Computed values

Compound & Symmetry & Case & experiment & Theory & Remark & Result \\
\hline
infinite-layer CaFeO2 & P4/mmm & at 4 GPa & - & OFR2 & doubtful & density of states within about 0.2 eV of the Fermi level 0.415 states/eV per atom; mean Fermi velocity 3.746 10⁵ m/s \\
Co2Pt7 & P-31m & - & - & MS-PBEl & - & density of states within about 0.2 eV of the Fermi level 0.799 states/eV per atom; spin polarisation near the Fermi level -4.62 %; largest spin moment on one atom 2.179 μB \\
NiAl3 & Pmmm & +0.8% biaxial strain in the (001) plane & - & DFT-LDA & - & density of states within about 0.2 eV of the Fermi level 0.389 states/eV per atom; mean Fermi velocity 7.788 10⁵ m/s; energy relative to the unstrained cell 0.999 meV/atom; mean in-plane stress, positive in tension 0.871 GPa \\
Co5Ta4Ti & P4/mmm & - & - & DFT-LDA & - & density of states within about 0.2 eV of the Fermi level 0.973 states/eV per atom \\
BiNiSn & R-3m & - & - & DFT-LDA & - & density of states within about 0.2 eV of the Fermi level 0.364 states/eV per atom \\
MgPd3Cu2 & P-3m1 & +4.5% biaxial strain in the (10-10) plane & - & r²SCAN & doubtful: the k-mesh, or the interpolation on it, may be too coarse & density of states within about 0.2 eV of the Fermi level 0.222 states/eV per atom \\
PdSc2Zn & Fm-3m & - & - & GGA-PBEsol & - & density of states within about 0.2 eV of the Fermi level 0.640 states/eV per atom; mean Fermi velocity 4.540 10⁵ m/s; shear modulus (Hill average) 41.39 GPa; Young's modulus (Hill average) 109.5 GPa; elastic constant C11 142.9 GPa; elastic constant C12 83.56 GPa \\
AgCo3Ni4 & P4/mmm & on the lattice of Co3CuNi4 & - & r²SCAN & - & density of states within about 0.2 eV of the Fermi level 0.765 states/eV per atom; spin polarisation near the Fermi level -63.93 %; largest spin moment on one atom 1.895 μB \\
Fe3Hf4Ir & P4/mmm & - & - & DFT-LDA & - & density of states within about 0.2 eV of the Fermi level 0.700 states/eV per atom; largest spin moment on one atom 0.402 μB \\
Fe3N & P6322 & - & ordered moment 2.2 μB (powder, for Fe, 4.2 K, time-of-flight neutron diffraction) & MS1 & - & density of states within about 0.2 eV of the Fermi level 0.611 states/eV per atom; spin polarisation near the Fermi level -45.96 %; largest spin moment on one atom 2.226 μB \\
Fe6Si & R-3m & at 7.5 GPa & - & r²SCAN & - & density of states within about 0.2 eV of the Fermi level 0.593 states/eV per atom; spin polarisation near the Fermi level -35.99 %; largest spin moment on one atom 2.510 μB \\
CaMgCd2Al2 & P-3m1 & - & - & HSE & - & density of states within about 0.2 eV of the Fermi level 0.295 states/eV per atom \\
BCaPd3 & Pm-3m & - & - & HISS & - & density of states within about 0.2 eV of the Fermi level 0.539 states/eV per atom; elastic constant C11 164.9 GPa; elastic constant C12 113.3 GPa; elastic constant C44 -16.34 GPa \\
AgCoCuSn & Pmmm & - & - & SG4 & - & density of states within about 0.2 eV of the Fermi level 0.643 states/eV per atom; mean Fermi velocity 3.668 10⁵ m/s \\
TiPt3Ag2 & Cmmm & - & - & HISS+SOC & - & density of states within about 0.2 eV of the Fermi level 0.300 states/eV per atom \\
As2Au2BaPb & P-3m1 & +1.6% biaxial strain in the (11-20) plane, other dimensions held & - & GGA-PBEsol & - & density of states within about 0.2 eV of the Fermi level 0.168 states/eV per atom; energy relative to the unstrained cell 5.180 meV/atom; mean in-plane stress, positive in tension 2.144 GPa \\
NiPb2Sr & Cmcm & at 3 GPa & - & r²SCAN & - & density of states within about 0.2 eV of the Fermi level 0.543 states/eV per atom \\
Ti8W & I4/mmm & on the lattice of V8W & - & rev-vdW-DF2 & - & density of states within about 0.2 eV of the Fermi level 1.445 states/eV per atom \\
PdSe & Fm-3m & - & - & r2SCAN+rVV10 & - & density of states within about 0.2 eV of the Fermi level 0.546 states/eV per atom; mean Fermi velocity 9.706 10⁵ m/s; energy relative to the R-3m structure -32.09 meV/atom \\
CoPd2 & I4/mmm & - & - & DFT-LDA & - & density of states within about 0.2 eV of the Fermi level 1.012 states/eV per atom; mean Fermi velocity 3.669 10⁵ m/s; spin polarisation near the Fermi level -66.86 %; largest spin moment on one atom 2.069 μB \\
W2Cu & P63/mmc & - & - & LAK & - & density of states within about 0.2 eV of the Fermi level 0.548 states/eV per atom \\
Ag3Nb & P4/nmm & -0.5% uniaxial strain along [001] & - & r2SCAN-L & - & density of states within about 0.2 eV of the Fermi level 0.453 states/eV per atom \\
Ag4Au2NiPt & Pm & +3% biaxial strain in the (001) plane, other dimensions held & - & r²SCAN & - & density of states within about 0.2 eV of the Fermi level 0.490 states/eV per atom; energy relative to the unstrained cell 26.40 meV/atom; mean in-plane stress, positive in tension 7.923 GPa \\
NbV4Rh & F-43m & - & - & v2-sregTM & - & density of states within about 0.2 eV of the Fermi level 1.276 states/eV per atom \\